Within r2SCAN, FeB-type HfSi in Pnma is found to have a theoretical band-gap energy of 0.00 eV.
Within PBE, orthorhombic RhSb in Pnma is found to have a theoretical band-gap energy of 0.00 eV.
rhombohedral ZrOTe in R-3m was studied in HSE06, where its theoretical band-gap energy equals 0.29 eV.
Ba3MgSi2O8 in P-3m1 was studied in HSE06, where its theoretical band-gap energy equals 6.58 eV.
In the lab, BaSF (C2/m) shows a band gap of 2.7 eV (optical reflectance). BaSF in C2/m was studied in PBE, where its theoretical band-gap energy equals 2.43 eV.
Experimentally, SnI2 (C2/m) has a band gap of 2.4 eV. Within HSE06, SnI2 in Pnma is found to have a theoretical band-gap energy of 2.68 eV.
CuMn2InTe4 in I-42m was studied in HSE06, where its theoretical band-gap energy equals 1.85 eV.
Within HSE06, tetragonal KAgSe in P4/nmm is found to have a theoretical band-gap energy of 1.42 eV.